Compound; Space group; System; Method; Remark; Result; experimental value
cubic Tl2ClBr; Fd-3m; -; DFT (PBE); doubtful: it includes the strain energy of another functional's geometry; E_form -0.98 eV/atom; -
trigonal Ge2As2Te5; P-3m1; (0001) in-plane biaxial strain of -1.6%; rSCAN; -; computed direct gap Eg,dir 0.350 eV; -
TaW3Si8; Pmmm; -; SevenNet-l3i5 (machine-learned potential); without LO-TO splitting; maximum zone-center phonon frequency (no LO-TO splitting) 464 cm-1; -
tetragonal lutetium tantalum oxide LuTaO4; P-4m2; -; MACE-MPA-0 (machine-learned potential); -; cell volume per atom 11.2 Å3/atom; LuTaO4 (P2/c): volume 11.92 Å³/atom (diffraction)
trigonal gadolinium lanthanum oxide GdLaO3; P3m1; -; DFT (LDA); -; maximum site-projected spin moment 6.778 μB; -
rhombohedral BeSiAs2; R3m; -; DFT (PBE); doubtful: the gap is so narrow that the bands may be crossed or inverted; computed direct gap Eg,dir 0.463 eV; -
hexagonal MnNBr; P-6m2; under 3 GPa pressure; rVV10; not the ground state; ΔV/V0 -6.850 %; -
trigonal lanthanum yttrium oxide LaYO3; P-3m1; (0001) in-plane biaxial strain of -0.8%; r²SCAN+D3(BJ); -; electron effective mass m* 1.06 mₑ; -
beta-Nb2N; P-31m; (0001) in-plane biaxial strain of +1.2%; DFT (PBEsol); -; "electronic density of states near the Fermi level (within about 0.2 eV) 0.399 states/eV per atom; strain energy per atom 5.518 meV/atom; average in-plane normal stress (+ tensile, − compressive) 5.166 GPa"; -
tetragonal intermetallic Cd2PtZn; P4/mmm; (001) in-plane biaxial strain of -3.6%; rSCAN; doubtful; average electron speed at the Fermi level 10.06 10⁵ m/s; -
rhombohedral titanium tantalum niobium nitride Ti3Ta2Nb2N7; R3m; -; rSCAN; -; electronic density of states near the Fermi level (within about 0.4 eV) 0.411 states/eV per atom; -
monoclinic SnC2O6; C2; -; DFT (PBEsol); -; electron effective mass m* 0.66 mₑ; -